How well do first-principles methods describe BaCo2As2O8 (R-3)?

### Lattice constant a
| source | value | notes |
|---|---|---|
| PBE | 5.004 Å | calculated |
| PBE+U | 5.059 Å | calculated |
| experiment | 5.004 Å | trigonal honeycomb, hexagonal setting, powder XRD |
| experiment | 5.007 Å | 293 K, diffraction |
| experiment | 5 Å | 4.2 K |

### Lattice constant c
| source | value | notes |
|---|---|---|
| PBE | 24.5 Å | calculated |
| PBE+U | 24.1 Å | calculated |
| experiment | 23.491 Å | - |
| experiment | 23.491 Å | trigonal honeycomb, hexagonal setting, powder XRD |
| experiment | 23.25 Å | 4.2 K |

### Curie-Weiss temperature
| source | value | notes |
|---|---|---|
| r²SCAN+U | 35 K | calculated |
| experiment | -90 K | single crystal, along c, Curie-Weiss fit above 150 K |
| experiment | 35 K | single crystal, in the basal plane, Curie-Weiss fit above 150 K |